{"formula": "RhIrNi2Al4", "sg": "Pmm2", "xc": "r2SCAN", "D_calc [g cm⁻³]": 8.559, "mean NN distance [Å]": 2.500, "a [Å]": 2.911, "lattice parameter b [Å]": 4.169, "c-axis lattice parameter [Å]": 8.319, "mean Rh-site bond distance (CN = 14) [Å]": 2.725}
{"formula": "BeP₄Si₂Zn", "sg": "Ama2, #40", "xc": "PET-MAD-S 1.6 (machine-learned potential)", "GH [GPa]": 57.35, "E_VRH [GPa]": 140.6, "highest Γ-point phonon frequency of the simulation cell [cm-1]": 627.0, "ΔE relative to the I4̄ configuration [meV per atom]": 58.31, "VRH Poisson's ratio": 0.225, "speed of sound (longitudinal, polycrystalline) [km/s]": 7.410}
{"formula": "CoCu₂Ti₂", "sg": "P3̄m1, #164", "xc": "PBEsol", "enthalpy of formation [eV atom⁻¹]": 0.05}
{"formula": "Ga2AlN3", "sg": "Cm", "experiment": "Ga2AlN3 (alloy, P63mc): band gap 4.09 eV (film, photoluminescence peak)", "xc": "HSE06@PBE", "calculated Eg [eV]": 3.89}
{"formula": "AsBiLa₂", "sg": "P4/mmm, #123", "xc": "MACE-MPA-0 (machine-learned potential)", "enthalpy of formation [eV atom⁻¹]": -1.25}
{"formula": "rutile O₂Sn", "case": "biaxially strained by -1.5% in the (100) plane", "experiment": "O2Sn (P42/mnm): band gap 3.6 eV (n-type)", "xc": "B3LYP", "calculated Eg [eV]": 3.38}
{"formula": "S₄Se₂SnTa₂", "sg": "P3m1, #156", "case": "biaxially strained by -1.2% in the (0001) plane", "xc": "OFR2", "D(E) averaged from about 0.2 eV below to about 0.2 eV above EF [states/eV per atom]": 0.701}
{"formula": "AgAlY", "sg": "C2/m, #12", "xc": "PBEsol", "D(E) averaged from about 0.2 eV below to about 0.2 eV above EF [states/eV per atom]": 0.586}
{"formula": "Mn5SeTe4", "sg": "I-4m2", "xc": "PBEsol", "remark": "not the ground state", "compression modulus [GPa]": 35}
{"formula": "Cd2SeTe", "sg": "Pmn21", "xc": "PBEsol", "calculated Eg [eV]": 0.35}
{"formula": "AgAu₂Cu₂Zn₂", "sg": "C2/m, #12", "xc": "PET-OMAD-S (machine-learned potential)", "enthalpy of formation [eV atom⁻¹]": -0.10}
{"formula": "AuO₂Pt", "sg": "P2/m, #10", "xc": "SevenNet-0 (machine-learned potential)", "enthalpy of formation [eV atom⁻¹]": -0.22}